DFT results

1. hexagonal La3Ag3Si2Ge (#174), -0.5% biaxial strain in the (0001) plane: PBEsol volume per atom 22 Å³ per atom
2. tetragonal YAg2P2 (yttrium silver phosphide) (#139): vdW-DF calculated band gap E_g 0.0 eV
3. rhombohedral Li2TaNbO6 (lithium tantalum niobium oxide) (#146), -1.2% biaxial strain in the (0001) plane: PET-OMAD-S (machine-learned potential) strain energy 2.139 meV per atom, average in-plane stress (σ_xx + σ_yy)/2 (tensile > 0) -2.720 GPa
4. rhombohedral Ba2PCl (#166), +1.6% uniaxial strain along [11-20], other dimensions held: revPBE+D3(BJ) strain energy 1.529 meV per atom, σ_uniaxial (tensile > 0) 0.861 GPa
5. tetragonal Sc2VIr5B2 (scandium vanadium iridium boride) (#127): PBE enthalpy of formation -0.8 eV/atom
6. GeSi3 (P-4m2), +3% biaxial strain in the (100) plane: MACE-MPA-0 (machine-learned potential) strain energy 19.07 meV per atom, average in-plane stress (σ_xx + σ_yy)/2 (tensile > 0) 4.639 GPa
7. tetragonal SnSi2Ge3 (#119), +0.75% biaxial strain in the (001) plane: PBE calculated band gap E_g 0.2 eV
8. L21 Cu2CoSn, at 2 GPa: PBEsol volume per atom 13 Å³ per atom
9. ZnSiN2 (P3m1), +3.6% biaxial strain in the (0001) plane: LDA volume per atom 11 Å³ per atom
10. orthorhombic MnCoF2Cl2 (#65): MACE-MPA-0 (machine-learned potential) G_VRH 31.04 GPa, Young's modulus E in the Hill approximation 81.51 GPa
11. Ba2FeTaO6 (P4/mmm): PBE magnetization M 0.4 μ_B/atom
12. orthorhombic silica (#33), -0.75% uniaxial strain along [001]: Tersoff (force field) volume per atom 16 Å³ per atom [observed: unstrained SiO2 (P3221): volume = 12.56 Å³/atom (diffraction)]
13. rhombohedral intermetallic Li4CoZnIn2 (#160), -1.6% biaxial strain in the (10-10) plane: r2SCAN electronic density of states near the Fermi level (within about 0.2 eV) 0.416 states/eV per atom
14. hexagonal barium sulfide (#194), +0.8% uniaxial strain along [1-100]: PET-OMat-S (machine-learned potential) strain energy 0.357 meV per atom, σ_uniaxial (tensile > 0) 0.423 GPa
15. orthorhombic HfNb3O8 (hafnium niobium oxide) (#71): PBEsol enthalpy of formation -2.8 eV/atom
16. rhombohedral Ti3V2CN4 (#166): MACE-MPA-0 (machine-learned potential) volume per atom 9 Å³ per atom
17. cubic antiperovskite Cu3PdN, +1.5% biaxial strain in the (110) plane: SevenNet-l3i5 (machine-learned potential) volume per atom 12 Å³ per atom
18. A-lanthana: MACE-MPA-0 (machine-learned potential) lowest optical-branch frequency at the BZ center (negative for an imaginary mode) 91.13 cm⁻¹
19. SnSi4C5 (I-4m2): MACE-MPA-0+D3(BJ) (machine-learned potential) elastic stiffness coefficient c44 164.2 GPa
20. tetragonal LaYB8C4 (#139): PET-OMat-S (machine-learned potential) bulk modulus K 218 GPa
21. monoclinic AlB4N4P (#8): LDA (remark: doubtful) directionally averaged hole effective mass (harmonic mean) 0.450 m₀
22. tetragonal W2MoPd3Si3 (tungsten molybdenum palladium silicide) (#107): PET-MAD-S 1.6 (machine-learned potential) (remark: doubtful: it relaxed to a cell whose proportions differ from the given one's by over 8%; without LO-TO splitting) highest-frequency Γ mode without LO–TO splitting 404 cm⁻¹
23. orthorhombic MgZnSn4O10 (magnesium zinc tin oxide) (#38), -2% biaxial strain in the (001) plane: PBEsol volume per atom 13 Å³ per atom
24. tetragonal tungsten trisulfide (#129), at 4 GPa: PBE (remark: doubtful: it includes the strain energy of another functional's geometry) relative enthalpy ΔH vs. the P6/mmm polymorph -9.93 meV per atom
25. Fe2AsCl, 2D slab, +0.8% uniaxial strain along a shortest lattice vector: PBEsol nearest-neighbor distance averaged over all atoms 2.402 Å, out-of-plane distance between the outermost atoms 3.417 Å, shortest center-to-vertex distance in the Fe coordination polyhedron 2.399 Å, maximum distance from Fe to its first-shell neighbors 2.412 Å, in-plane strain perpendicular to the loading direction -0.900 %
26. L12 Fe3Pt (#221), at 12 GPa: r2SCAN (remark: doubtful) magnetization M 2.3 μ_B/atom [observed: Fe3Pt (Cu3Au (L1_2) type, ordered, Pm-3m) at ambient pressure: saturation moment per atom = 2.2 μB (extrapolated to 0 K, magnetization)]
27. beta-tin Ge (I41/amd): LDA volume per atom 18 Å³ per atom [observed: Ge (Fd-3m): volume = 22.63 Å³/atom (diffraction)]
28. orthorhombic Zn2Hg2S3Se (#25), +1.6% uniaxial strain along [100], other dimensions held: PBE strain energy 1.576 meV per atom, σ_uniaxial (tensile > 0) 1.405 GPa
29. hexagonal rhenium diboride (#194), at 2 GPa: LDA volume per atom 9 Å³ per atom [observed: ReB2 (P63/mmc) at ambient pressure: volume = 9.08 Å³/atom (diffraction)]
30. trigonal In4Se3S (#156): PET-MAD-S 1.6+D3(BJ) (machine-learned potential) bulk modulus K 30 GPa
31. orthorhombic HgZn3S2Se2 (#38), +2% biaxial strain in the (010) plane: GLLB-SC directionally averaged hole effective mass (harmonic mean) 0.279 m₀
32. monoclinic MgGeO2 (#8), at 2 GPa: LDA volume per atom 11 Å³ per atom